Ca2ZrO4 (Pbam) by M06 => theoretical minimum vertical band gap 6.156 eV
In3AlAs3N (R3m, No. 160) by rVV10 (remark: doubtful: it includes the strain energy of another functional's geometry) => formation energy from the elements -0.14 eV/atom
SrAg2PbGe (C2) by PBEsol => volume per atom 23.6 Å³ per atom
KNaBaSn (F-43m, No. 216) by HSE06 (remark: doubtful: it includes the strain energy of another functional's geometry) => formation energy from the elements -0.33 eV/atom
Cu2In (Cmcm, No. 63), biaxially strained by +1% in the (001) plane by r2SCAN => length of lattice vector a 8.893 Å, unit-cell edge length b 4.789 Å, lattice parameter c 4.264 Å, calculated density 8.850 g/cm^3, average distance from each atom to its closest neighbor 2.578 Å, shortest In nearest-neighbour distance 2.710 Å
Y2ScRh3Ni3In3 (Imm2), +1% biaxial strain in the (010) plane, other dimensions held by r2SCAN => D(E) averaged from about 0.4 eV below to about 0.4 eV above E_F 0.647 states/eV per atom, strain energy per atom 3.088 meV per atom, direction-averaged in-plane stress σ_ip (positive for tension) 2.773 GPa
Zr3C2N (I4/mmm, No. 139) by SevenNet-l3i5 (machine-learned potential) => volume per atom 12.9 Å³ per atom
MgInGaHfO6 (R3, No. 146) by LDA (remark: doubtful: it includes the strain energy of another functional's geometry) => formation energy from the elements -2.72 eV/atom
CdZnSi2SbP3 (P1), at 2 GPa by GLLB-SC => theoretical minimum vertical band gap 1.696 eV
Sr2CdBi2 (Cmc2_1, No. 36) by rev-vdW-DF2 (remark: doubtful: the gap is so narrow that the bands may be crossed or inverted) => theoretical band gap 0.07 eV
V3Zn6Al2Ga (C2/m, No. 12), biaxially strained by -0.75% in the (001) plane by PBEsol => D(E) averaged from about 0.4 eV below to about 0.4 eV above E_F 0.398 states/eV per atom, strain energy per atom 1.402 meV per atom, direction-averaged in-plane stress σ_ip (positive for tension) -2.299 GPa
RbCaSbI6 (P312, No. 149), biaxially strained by +1.5% in the (0001) plane by SG4 => theoretical band gap 2.64 eV
Sc2InYN4 (C2/m) by evGW0@r²SCAN => theoretical band gap 1.86 eV
NiAs-type AlP (P63/mmc), at 4 GPa by HSE12s => D(E) averaged from about 0.2 eV below to about 0.2 eV above E_F 0.096 states/eV per atom
SnSbSe3 (R-3, No. 148) by rVV10 => single-crystal elastic constant C44 10.63 GPa, ν_VRH 0.306
MgCdZnO3 (Imm2) by HISS+SOC => theoretical band gap 3.11 eV
Ti3WCN3 (P4/mmm, No. 123) by PBEsol => D(E) averaged from about 0.2 eV below to about 0.2 eV above E_F 0.428 states/eV per atom, arithmetic mean of the Voigt and Reuss shear moduli 198.4 GPa, modulus of elasticity (Hill average) 494.1 GPa, single-crystal elastic constant C11 664.6 GPa, single-crystal elastic constant C12 176.0 GPa, single-crystal elastic constant C13 127.0 GPa
Mg2PdGa3 (Pmm2, No. 25) by PBEsol (remark: doubtful) => D(E) averaged from about 0.2 eV below to about 0.2 eV above E_F 0.281 states/eV per atom
YAl2 (P6/mmm, No. 191), biaxially strained by +2% in the (0001) plane, cell otherwise fixed by MS-B86bl (remark: doubtful) => strain energy per atom 10.18 meV per atom
Sc2Hf2O7 (Fd-3m, No. 227) by SCAN+rVV10 (remark: doubtful) => directional harmonic mean hole mass ⟨1/m_h*⟩⁻¹ 0.787 m₀
Y2ZnTiO6 (R-3, No. 148) by HSE06 => Debye characteristic temperature from elastic data 483.9 K
CuInPbTe3Se (P1, No. 1) by PBEsol => D(E) averaged from about 0.2 eV below to about 0.2 eV above E_F 0.288 states/eV per atom
CaMgAg (I4mm) by TM => volume per atom 23.8 Å³ per atom
Ag2ZnTiS3Te (Cm) by HSE06 => theoretical minimum vertical band gap 1.547 eV
Cu2ZnGeTe4 (I-42m, No. 121), ε_[100] = -0.75%, uniaxial by HSE06 => theoretical minimum vertical band gap 0.567 eV, strain energy per atom 0.247 meV per atom, applied uniaxial stress (σ > 0 for tension) -0.343 GPa
Sr2CN2Cl2 (C2/m, No. 12) by r2SCAN => volume per atom 21.2 Å³ per atom; vs measured: volume 20.98 Å³/atom (diffraction)
Pt4Hg (R-3m) by WC => D(E) averaged from about 0.2 eV below to about 0.2 eV above E_F 1.355 states/eV per atom
Ru2Ge (Immm) by PBEsol => volume per atom 14.1 Å³ per atom
2H-CuAlO2, biaxially strained by -0.8% in the (10-10) plane by MACE-MPA-0 (machine-learned potential) => softest optical mode frequency at q = 0 (negative if unstable) 71.55 cm⁻¹
Co2GaGe (Fm-3m, No. 225), biaxially strained by +4.5% in the (001) plane, cell otherwise fixed by HSE06 (remark: without LO-TO splitting) => highest optical phonon frequency at Γ 188 cm⁻¹
TaCuSi2 (P4/nmm, No. 129), in the HfCuSi2 lattice by PET-OMat-S (machine-learned potential) => softest optical mode frequency at q = 0 (negative if unstable) 87.62 cm⁻¹
Mg2CdZnO4 (R-3m, No. 166), at a pressure of 15 GPa by HSE06 => theoretical minimum vertical band gap 3.837 eV